Computed values

## beta-AgGaO2
r2SCAN results
V/N: 13.7 A^3/atom
lab value: volume = 13.59 Å³/atom (293 K, diffraction)

## ordered PbMgS0.5Se1.5 in P4mm, No. 99, under an applied pressure of 1.5 GPa
PBEsol results
V/N: 23.5 A^3/atom

## TaPt3 in Pm-3m, No. 221, biaxially strained by +1% in the (110) plane
WC results
V/N: 15.6 A^3/atom
lab value: unstrained TaPt3 (Pmmn): volume = 15.39 Å³/atom (diffraction)

## orthorhombic BaTiO3
PBEsol results
V/N: 12.7 A^3/atom
lab value: volume = 12.85 Å³/atom (diffraction)

## NbSn2S6 in P-31m
r2SCAN+rVV10 results
V/N: 22.6 A^3/atom

## FePb in P6/mmm, No. 191, parallel spin configuration
AM05 results
V/N: 19.0 A^3/atom

## ordered K0.5Na0.5Zn0.5Cd0.5Sb0.5P0.5 in P3m1, No. 156
r2SCAN results
V/N: 26.6 A^3/atom

## La2CoNiC in P4/mmm, No. 123
optB88-vdW results
V/N: 19.9 A^3/atom